Simulation summary

Sr2YLuAg2Se6 (space group Cm) by AM05 → calculated band gap 0.70 eV
AlB4P3As2 (space group R3m) by DFT-PBEsol → formation energy -0.17 eV per atom
Mg3Y3RhSi2 (space group P-62m) by DFT-PBEsol → bulk modulus 80 GPa
CoPtSi4 (space group R-3m) by HSEsol+SOC → volume 13.7 Å³ per atom
KLiCdS2 (space group P3m1) by DFT (LDA) → hole mass (harmonic mean over directions) 0.583 m_e
hexagonal ZnTe (space group P6_3mc), under +1.8% shear between [1-100] and [11-20] by DFT-HSE06 → calculated smallest direct gap 2.223 eV [measured: ZnTe (P63mc): band gap 2.3 eV (nanostructure, micro-photoluminescence of single nanowires at room temperature)]
10H-ZnS, -0.75% (11-20) biaxial strain by DFT-r2SCAN (remark: without LO-TO splitting) → highest zone-center phonon frequency 346 cm⁻¹ [measured: unstrained ZnS (F-43m): highest zone-centre phonon 277.5 cm⁻¹ (16 K, Raman scattering)]
AlTiTa (space group P4/nmm), in the MgTiTa lattice by DFT-PBEsol → resistivity times mean free path, ρλ (along c) 28.60 10⁻¹⁶ Ω m²
SnPbGe2 (space group P-4m2) by PET-OMAD-S (machine-learned potential) → formation energy 0.16 eV per atom
ScIr2In (space group Fm-3m), in the ScNi2In lattice by DFT-r2SCAN → electron-phonon coupling constant λ 0.041, electrons' mean free path at 300 K 87.18 nm
Sn2Si3C3 (space group Pm), +0.5% (100) biaxial strain by PET-MAD-S 1.6 (machine-learned potential) → lowest optical phonon at the zone centre (negative if imaginary) 68.06 cm⁻¹
Ga5N4P (space group Imm2) by PET-OMAD-S (machine-learned potential) → volume 12.8 Å³ per atom
hexagonal CdTe, -1% strain applied along the [0001] axis by DFT-HSE06 → calculated smallest direct gap 1.583 eV, energy relative to the unstrained cell 0.602 meV/atom, uniaxial stress, positive in tension -0.545 GPa [measured: CdTe (P63mc): band gap 1.47 eV (film, UV-Vis absorption)]
Ba4Zr3PbO12 (space group Im-3m), +0.8% uniaxial strain along [111] by DFT-r2SCAN (remark: without LO-TO splitting) → highest zone-center phonon frequency 756 cm⁻¹
Sn2TiS3Se3 (space group P3m1) by r2SCAN+D3(BJ) (remark: without LO-TO splitting) → highest zone-center phonon frequency 345 cm⁻¹
MgLa2HfO6 (space group R-3) by DFT-HSE06 → formation energy -3.52 eV per atom
In5AlGa2N8 (space group Cm) by r2SCAN+rVV10 → formation energy -0.42 eV per atom
IrRu2 (space group I4/mmm) by DFT-r2SCAN → resistivity at 300 K 8.9 μΩ cm
ZrSn2S2Se4 (space group C2/m) by rev-vdW-DF2 (remark: without LO-TO splitting) → highest zone-center phonon frequency 285 cm⁻¹
Y6AgAu3In2 (space group I4mm) by DFT-PBEsol → longitudinal speed of sound in a polycrystal 3.787 km/s, transverse speed of sound in a polycrystal 1.947 km/s, elastic Debye temperature 226.6 K
VNbP2 (space group P-3m1) by DFT-HSE06 → formation energy -1.01 eV per atom
NiIn2 (space group Fm-3m), +2% biaxial strain in (001), no Poisson relaxation by DFT-r2SCAN → mean distance to the nearest neighbour 2.705 Å, shortest distance from Ni to its first shell of neighbours 2.705 Å, longest distance from Ni to its first shell of neighbours 2.705 Å
CuRh3 (space group I4/mmm), in the IrRh3 lattice by WC → calculated band gap 0.00 eV
CaWO4 (space group I41/a), +0.75% biaxial strain in the (001) plane by DFT-HSE06 → calculated smallest direct gap 5.713 eV